tetragonal Ga3RbF8 (P4/nmm) by r²SCAN+rVV10 → hole self-trapping energy 1.63 eV, depth of the self-trapped hole's level 3.13 eV
orthorhombic PZO (Pnma) by r2SCAN → density 8.15 g/cm³, cohesive energy 6.10 eV/atom; vs expt.: PbZrO3 (Pbam): density 8.3 g/cm³
ScP (F-43m) by r²SCAN+rVV10 → volume 25.8 Å³ per atom; vs expt.: ScP (Fm-3m): volume 18.74 Å³/atom (diffraction)
rhombohedral BiSn2Te (R-3m) by PBEsol → volume 30.5 Å³ per atom
trigonal GaSc7N7 (P3m1) by r2SCAN → density 4.50 g/cm³, energy above competing phases 118 meV/atom, cohesive energy 6.22 eV/atom, states at Fermi level 0.27 per eV per atom
Na2Ag2GaAl3O8 (P1), (010) surface by r2SCAN → surface energy 1.28 J/m²
tetragonal MgCu2SiSe4 (I-42m) by PBEsol → formation energy -0.52 eV per atom
cubic CuPd2Sb (Fm-3m) by r2SCAN → density 10.50 g/cm³, energy above competing phases 52 meV/atom, cohesive energy 3.93 eV/atom, states at Fermi level 0.52 per eV per atom
triclinic Ag12Ge6OS12 (P1) by r2SCAN → volume 21.6 Å³ per atom
rhombohedral Nd5NSe4 (R-3m), (10-110) facet by r2SCAN (remark: on (1 0 −1 10), N next to Nd, H to N and Nd) → barrier to splitting adsorbed NH3 in r2SCAN 0.30 eV, transition-state energy for splitting NH3 in r2SCAN -0.53 eV
tetragonal Mo4Zn2LiRb3O16 (I-42d) by r2SCAN → magnetic moment 0.00 μB per atom
tetragonal Mo3Ce2O12 (P-42_1m) by r2SCAN (remark: the magnetic order is undecided) → magnetic moment 0.12 μB per atom
tetragonal ZnMg2O3 (P4/mmm) by HSE06 → theoretical band gap 3.97 eV
orthorhombic IrNiSr2O6 (Pmn2_1), neutral oxygen vacancy by r²SCAN+U → change of the net moment by a vacancy 0.01 μB
monoclinic TiCoNaO4 (P2_1/m) by r2SCAN → density 4.04 g/cm³, energy above competing phases 23 meV/atom, cohesive energy 5.45 eV/atom
orthorhombic Ga5ZnMo6C3 (Cmc2_1) by r2SCAN → density 7.88 g/cm³, energy above competing phases 57 meV/atom, cohesive energy 4.93 eV/atom, states at Fermi level 0.51 per eV per atom